Ti4CN2 in I4/mmm by r²SCAN -> cell volume per atom 11.0 Å3/atom
W2AlGaS8 in Cm by LDA -> cell volume per atom 17.3 Å3/atom
Al3PAs2 in Imm2 by PBEsol -> cell volume per atom 22.0 Å3/atom
Mg2RuIn in P63/mmc by PBEsol -> cell volume per atom 19.1 Å3/atom
In3Te4 in R-3m, biaxially strained by +1% in the (0001) plane by SCAN+rVV10 -> cell volume per atom 31.1 Å3/atom
GdAg2Si2 in I4/mmm by PBEsol -> cell volume per atom 18.0 Å3/atom
Al5PBi2Sb2 in R3m, biaxially strained by -0.8% in the (0001) plane by PET-OMat-S (machine-learned potential) -> cell volume per atom 29.1 Å3/atom
InScO3 in R3c by r²SCAN -> cell volume per atom 12.3 Å3/atom
barium aluminate in Ama2 by r²SCAN -> cell volume per atom 14.8 Å3/atom; vs experiment: BaAl2O4 (P6322): volume = 14.88 Å³/atom (diffraction)
paramontroseite vanadium dioxide, biaxially strained by -2% in the (001) plane by optPBE-vdW -> cell volume per atom 10.6 Å3/atom; vs experiment: unstrained VO2 (Pnma): volume = 11.21 Å³/atom (diffraction)
LiK2AlCl6 in Fm-3m by r²SCAN -> cell volume per atom 23.0 Å3/atom
CsLaTe2 in R3m, +1.2% uniaxial strain along [11-20] by MACE-MPA-0+D3(BJ) (machine-learned potential) -> cell volume per atom 42.9 Å3/atom
HfAg5 in P4/mmm by r²SCAN+SOC -> cell volume per atom 17.9 Å3/atom
Ca2CdO3 in Immm by vdW-DF-cx -> cell volume per atom 13.5 Å3/atom
Rb2Ra2SO2 in C2/m by vdW-DF2 -> cell volume per atom 34.5 Å3/atom
YNiCuZn in R3m by HISS -> cell volume per atom 17.1 Å3/atom
L12 Cu3Al by OFR2 -> cell volume per atom 12.0 Å3/atom
LaPbO2Br in I4mm, biaxially strained by +1% in the (001) plane by PBEsol -> cell volume per atom 21.5 Å3/atom
Fr2RbH3 in I4/mmm by SG4 -> cell volume per atom 30.6 Å3/atom
CdGaAlSeS2Te in P1 by r²SCAN -> cell volume per atom 26.1 Å3/atom
ordered Sn0.1Ge0.3Si0.6 in Imm2, biaxially strained by +3% in the (100) plane by PBEsol -> cell volume per atom 23.0 Å3/atom
ordered Sn0.4Si0.4Ge0.2 in R3m, -1.6% [0001] uniaxial strain by GFN1-xTB (tight binding) -> cell volume per atom 26.4 Å3/atom
Sr2CaPbTe4 in P2/m, +0.5% [001] uniaxial strain by HSE06 -> cell volume per atom 35.7 Å3/atom
CsAlSe3 in Cc, -0.8% biaxial strain in the (001) plane by PET-OMAD-S (machine-learned potential) -> cell volume per atom 31.8 Å3/atom